| formula | space group | system | theory | remark | result | measured |
|---|---|---|---|---|---|---|
| ordered W$_{0.5}$Mo$_{0.5}$Al$_5$ | P312, No. 149 | - | EAM (force field) | - | cell volume per atom 17.0 Å3/atom | - |
| Ge5Sn | I-4m2 | +0.75% uniaxial strain along [001] | GGA-PBEsol | - | average DOS within approximately ±0.2 eV of the Fermi level 0.048 states/eV per atom; strain-induced change in total energy 0.305 meV per atom; σ (uniaxial, tension positive) 0.570 GPa | - |
| PbZnPSb | I2$_1$2$_1$2$_1$, No. 24 | - | GGA-PBEsol | - | E$_{form}$ 0.08 eV atom⁻¹ | - |
| AgNaF2 | R-3m | - | GGA-PBEsol | - | E$_{form}$ -1.79 eV atom⁻¹ | - |
| NiMnF$_4$ | Cmmm, No. 65 | under biaxial strain of -1% in the (001) plane | GGA-PBEsol | - | highest spin magnetic moment among all atomic sites 4.417 μB; strain-induced change in total energy 1.398 meV per atom; average of the two in-plane principal stresses (tension taken as positive) -1.456 GPa | - |
| Fe6CoPdNi2 | P4mm | +1.5% uniaxial strain along [100] | GGA-PBEsol | - | total magnetic moment per atom 1.91 μ_B/atom | - |
| TiMgO$_3$ | C2/c, No. 15 | - | LAK | doubtful: it includes the strain energy of another functional's geometry | E$_{form}$ -3.22 eV atom⁻¹ | TiMgO3 (R-3): formation enthalpy -1570 kJ/mol (298 K, Kubaschewski's thermochemical tables) |
| CuPt-ordered In$_{0.5}$Ga$_{0.5}$P | R3m, No. 160 | - | GLLB-SC | - | calculated band gap E$_g$ 1.48 eV | band gap 1.85 eV (CuPt-ordered, 298 K, ordered alloy, smallest gap observed) |